Computed values

In experiments on PbSb2O6 (P-31m), the optical gap is 3.54 eV (taking the edge as indirect, at an unstated temperature, by diffuse reflectance, on a powder). We ran r2SCAN on rosiaite (PbSb$_2$O$_6$) and found that its theoretical band gap is 2.4 eV. We ran LDA on a Ge1 Si5(100) slab (space group I$\bar{4}$m2) (H-terminated 3.9 Å slab) and found that its theoretical band gap is 2.0 eV. When a Hf1 S3 Sn1(010) slab (space group Pnma) (5.5 Å thin film) is calculated with HSE06@PBE, the theoretical band gap is 2.5 eV. In the lab, bulk Te1 Zn1 (phase not stated) shows a band gap of 2.26 eV (300 K, direct; zincblende and wurtzite not distinguished). We ran HSE06@PBE on a Te1 Zn1(10$\bar{1}$0) slab (space group P6$_4$22) (6.2 Å thin film) and found that its theoretical band gap is 1.5 eV. In experiments on bulk Mg1 O6 Ta2 (P42/mnm), the band gap is 4.28 eV (absorption edge in optical transmission). We ran HSE06@PBE on a Mg1 O6 Ta2(001) slab (space group P4$_2$/mnm) (13.8 Å thin film) and found that its theoretical band gap is 4.7 eV. In experiments on SiC (P63mc), the band gap is 3.27 eV (4H, indirect). When 4H-SiC (space group P6$_3$mc) is calculated with HSE06@PBE, the theoretical band gap is 3.2 eV. When Al1 In1 N3 Sc1 (space group I4mm) is calculated with HSE03, the theoretical band gap is 1.8 eV. We ran PBEsol on FePtSi2 (space group P21) and found that its theoretical band gap is 0.0 eV. Measurements on CdTe (P63mc) find a band gap of 1.47 eV (film, UV-Vis absorption). We ran MS2 on the (10-10) surface of wurtzite CdTe (space group P63mc) (11.9 Å film) and found that its theoretical band gap is 1.5 eV. We ran PBEsol on Fe1 O6 Sn2 Ta1 (space group Fm$\bar{3}$m) (remark: not the ground state; doubtful) and found that its theoretical band gap is 0.0 eV. We ran HSEsol on GeSi2 (space group P3m1) and found that its theoretical band gap is 1.0 eV. We ran rSCAN on Cl6 Rb2 Sc1 Tl1 (space group Fm$\bar{3}$m) and found that its theoretical band gap is 3.5 eV. When bulk BiTeI (P3m1) is measured, the optical gap is 0.46 eV (light polarised E parallel to c, possibly direct transition). When a sheet of BiTeI (space group P3m1) (2 layers) is calculated with HSE06@PBE, the theoretical band gap is 1.7 eV. When a two-dimensional structure of S4 Sn1 Zr1 (space group P2/m) (1 ML) is calculated with rSCAN, the theoretical band gap is 0.6 eV. In experiments on bulk CrSi2 (P6222), the band gap is 0.3 eV (approximate value). When a C40 CrSi$_2$(0001) slab (space group P6$_2$22) (8.5 Å thin film) is calculated with r2SCAN (remark: doubtful), the theoretical band gap is 0.0 eV. In experiments on S1 Se1 Sn1 (alloy, P-3m1), the band gap is 1.59 eV (nanostructure, diffuse reflectance). When S1 Se1 Sn1 (space group Cm) is calculated with HSE06@PBE, the theoretical band gap is 1.4 eV.